First-principles data

compound	space group	case	theory	result	experiment
MgPb$_{2}$O$_{5}$	Cmcm	-	HSE	calculated direct gap E$_{g}$^dir 1.76 eV	-
Li5PdZn	R3m	-	r²SCAN	rms group velocity of electrons at the Fermi energy 7.38 10⁵ m/s; Drude plasma frequency for E ∥ a 5.48 eV; ω$_{p}$ (E ∥ b) 5.48 eV; ω$_{p}$ (E ∥ c) 6.09 eV	-
delafossite copper aluminum oxide	R$\bar{3}$m	-	r²SCAN	r2SCAN high-frequency relative permittivity 5.25	electronic permittivity = 3.6 (single crystal, along c, refractive index from interference fringes)
Ga$_{2}$Zr	Cmmm	-	phonons alone in r²SCAN, at 300 K	electronic mean free path ℓ at room temperature calculated with r²SCAN 9.4 nm	-
La$_{3}$As$_{2}$Se	Immm	-	r²SCAN	r2SCAN resistivity of a square wire of width 8 nm at room temperature, including any spin-orbit correction 42.3 micro-ohm cm; Drude relaxation time at room temperature (r2SCAN, with any spin-orbit correction) 17.0 fs; phonon-limited electrical resistivity at 77 K from the Ziman formula 3.62 micro-ohm cm; plasma frequency (r2SCAN, with any SOC correction) 3.64 eV; (1/ρ)(dρ/dT) of the phonon-limited resistivity at room temperature in r2SCAN with any SOC correction 0.356 % per K; r2SCAN electrical resistivity anisotropy ratio (max/min, including any SOC correction) 1.05	-
Sc2InAl	Fm-3m	(210) surface	r²SCAN	surface formation energy 1.33 J/m²	-
Er6Ni2Ga	Immm	-	r²SCAN, from the optical spectrum	conduction-electron plasma energy 1.81 eV	-
Sc$_{5}$SiS$_{4}$ (001) surface	I4/m	-	r²SCAN	surface formation energy 0.69 J/m²	-